DFT results

## tetragonal CuNa₂KO₂ in I4/mmm, no. 139
DFT-PBEsol results
mean atomic volume: 16.2 Å³/atom

## monoclinic HgCdSeTe in Pm, no. 6, uniaxially strained by -1.6% along [001]
DFT-PBEsol results
mean atomic volume: 31.2 Å³/atom

## monoclinic AlLuLa₂O₆ in P2₁/c, no. 14
DFT-r2SCAN results
mean atomic volume: 12.8 Å³/atom

## tetragonal Cu₃Au₂ in I4/mmm, no. 139
DFT-HSE06 results
mean atomic volume: 14.2 Å³/atom

## monoclinic LiSO₃F in C2/m, no. 12, -0.75% (001) biaxial strain
CHGNet 0.3.0+D3(BJ) (machine-learned potential) results
mean atomic volume: 12.1 Å³/atom
measured: unstrained LiSO3F (C2/m): volume = 13.50 Å³/atom (diffraction)

## AcGaF6 in R-3m, at 8 GPa
CHGNet 0.3.0 (machine-learned potential) results
mean atomic volume: 12.3 Å³/atom

## rhombohedral Cu₃PtTa₂ in R3̄m, no. 166
DFT-r2SCAN results
mean atomic volume: 14.1 Å³/atom

## tetragonal In₂Mg₃AgLa in P4̄m2, no. 115
DFT-HSE06 results
mean atomic volume: 25.2 Å³/atom

## MgSbTe2Br in C2/m
DFT-HSE06 results
mean atomic volume: 32.4 Å³/atom

## HgMg2S2Se in R3m
DFT-PBEsol results
mean atomic volume: 24.6 Å³/atom

## tetragonal NbZrGe₂Sb₂ in P4mm, no. 99
DFT-r2SCAN results
mean atomic volume: 20.1 Å³/atom

## orthorhombic Al₄P₂AsSb in Amm2, no. 38, -0.75% (001) biaxial strain
rSCAN results
mean atomic volume: 22.9 Å³/atom

## monoclinic W₄SeTe₇ in Cm, no. 8
rev-vdW-DF2 results
mean atomic volume: 25.9 Å³/atom

## orthorhombic AuAgMg₄Eu₂ in Amm2, no. 38
PET-OMat-S (machine-learned potential) results
mean atomic volume: 25.4 Å³/atom

## orthorhombic Ga₃AlRb₄Si₂Ge₂ in Imm2, no. 44
DFT-r2SCAN results
mean atomic volume: 29.9 Å³/atom

## AgCuBi2S2Te2 in C2
DFT-r2SCAN results
mean atomic volume: 29.9 Å³/atom

## monoclinic Zn₃Mg₃GeS₈ in C2/m, no. 12
DFT (LDA) results
mean atomic volume: 17.2 Å³/atom

## trigonal GaIn₂N₃ in P3̄m1, no. 164, uniaxially strained by -1.5% along [0001]
GFN1-xTB (tight binding) results
mean atomic volume: 13.0 Å³/atom

## Hf2N2Se in P63/mmc, -0.75% biaxial strain in the (0001) plane
DFT-PBEsol results
mean atomic volume: 14.5 Å³/atom

## tetragonal GaRu₂Hf₃ in P4/mmm, no. 123
DFT-PBEsol results
mean atomic volume: 17.0 Å³/atom

## Sc3AlN4 in I4/mmm, +1% biaxial strain in the (001) plane
vdW-DF-cx results
mean atomic volume: 10.8 Å³/atom

## tetragonal Ta₃ZrGe₂ in I4mm, no. 107
DFT-r2SCAN results
mean atomic volume: 17.8 Å³/atom

## CoPtSi4 in P4/mmm, at 12 GPa
DFT-r2SCAN results
mean atomic volume: 13.3 Å³/atom

## K3ClI2 in P-3m1
DFT-HSE06 results
mean atomic volume: 40.7 Å³/atom